DFT results

| Formula | Space group | Case | Theory | Remark | Result | expt. |
|---|---|---|---|---|---|---|
| Zr2SiC | P63/mmc | - | DFT (LDA) | - | near-Fermi-level density of states (DOS, window half-width ≈ 0.2 eV) 0.342 states/eV per atom | - |
| ordered In₀.₁₂₅Ga₀.₆₂₅Al₀.₂₅P₀.₂₅As₀.₇₅ | Fmm2 | ε_biax = -1.5% in the (001) plane | DFT-r2SCAN | doubtful | average electron effective mass 0.10 m_e | - |
| Be₂Mg₅S₄Se₃ | R3m | - | DFT-HSE06 | - | calculated E_gap 3.71 eV | - |
| ordered Mg₀.₁₂₅Cd₀.₇₅Zn₀.₁₂₅S | P4̄2m | at 2 GPa | GLLB-SC | - | directionally averaged hole effective mass (harmonic mean) 0.464 m_e | - |
| Ga2Al2Te5Se | P1 | - | DFT-HSE06 | - | atomic volume 30.9 A^3/atom | - |
| Cr₂Ta₂C₃ | C2/m | - | DFT-HSE06 | - | lowest Γ-point phonon frequency excluding acoustic modes (imaginary reported as negative) 139.7 1/cm | - |
| CrWO₃ | R3̄c | - | PBEsol+SOC | - | net magnetic moment μ 0.85 μB per atom | - |
| TiWGe | P4/nmm | - | DFT-r2SCAN | - | ρ 10.42 g/cm^3; mean nearest-neighbour distance 2.596 Å; a 3.718 Å; cell parameter along the c axis 7.019 Å; Ti-site bond length averaged over the 5 nearest neighbours 2.653 Å | - |
| CrRuCo₄Al₂ | R3̄m | - | SevenNet-0 (machine-learned potential) | - | bulk modulus B_0 217 GPa | - |
| Mo₂VSe₂Te₄ | P3m1 | ε_biax = -1% in the (0001) plane | rev-vdW-DF2 | - | maximum local spin moment 0.822 μ_B; strain energy 2.415 meV per atom; avg. in-plane stress (+ = tension) -1.529 GPa | - |
| RbTaP₂O₈ | C2/m | uniaxial strain ∥ [001]: +1.5% | EV93 | doubtful | directionally averaged hole effective mass (harmonic mean) 3.867 m_e | - |
| Ba₂CoPtN | P4/mmm | at 4 GPa | optB88-vdW | - | near-Fermi-level density of states (DOS, window half-width ≈ 0.4 eV) 0.449 states/eV per atom; maximum local spin moment 0.861 μ_B | - |
| NbCo₂Ag | P4/mmm | P4/mmm ordering, 33% unlike pairs | DFT-PBEsol | - | near-Fermi-level density of states (DOS, window half-width ≈ 0.4 eV) 0.709 states/eV per atom; E − E(Fm3̄m ordering) -39.16 meV per atom | - |
| C₂₄H₁₄N₂O₂S₂ | P2₁/c | - | mBEEF | doubtful | directionally averaged hole effective mass (harmonic mean) 4.572 m_e | - |
| Hf₃PtCu₂Zn₃ | P6̄2m | - | WC | doubtful: it includes the strain energy of another functional's geometry | formation enthalpy -0.39 eV/atom | - |
| PbBF₅ | Pmn2₁ | lattice parameters set to BaBF₅ values | HSE06+BSE | - | lowest direct exciton binding energy 1.643 eV; lowest dipole-allowed exciton energy 5.384 eV; E_onset (α = 10 μm⁻¹) 5.187 eV; reflectivity at 589 nm 7.416 %; RI at 589 nm 1.748 | - |
| C7H8S | P21 | +1.2% biaxial strain in the (010) plane | SCC-DFTB+LJ (tight binding) | doubtful | average electron effective mass 8.39 m_e | - |
| C₃H₅NS₂ | P1̄ | - | HSE06+D3 | - | a 5.502 Å; b-axis lattice constant 6.500 Å; cell parameter along the c axis 7.734 Å; ρ 1.571 g/cm^3; mean nearest-neighbour distance 1.210 Å; shortest bond length from S to its first coordination sphere 1.667 Å | a = 5.484, b = 6.5, c = 7.676 Å (single crystal, 150 K, single-crystal diffraction, on the paper's own axes) |
| MgMnO₂ | P2₁/m | +1.5% [100]/[010] shear strain | rigid-ion Morse (force field) | - | strain energy 0.612 meV per atom; shear component of the stress tensor 1.279 GPa | - |
| Sr₃Pb₅O₈ | I4mm | - | SevenNet-l3i5 (machine-learned potential) | without LO-TO splitting | maximum zone-center phonon frequency (no LO-TO splitting) 444 1/cm | - |
| Y2SeO5 | Aem2 | - | r2SCAN+D3(BJ) | - | directionally averaged hole effective mass (harmonic mean) 1.974 m_e | - |
| YNb₂Ru₃ | P4/mmm | - | MACE-MPA-0 (machine-learned potential) | without LO-TO splitting | maximum zone-center phonon frequency (no LO-TO splitting) 203 1/cm | - |
| ordered Hf₀.₅Ti₂.₅C₂ | P3m1 | at 16 GPa | DFT-HSE06 | - | near-Fermi-level density of states (DOS, window half-width ≈ 0.2 eV) 0.192 states/eV per atom | - |
| Sc₂AuAl₄Ge₂ | I4/mmm | - | MS-B86bl | - | calculated E_gap 0.00 eV | - |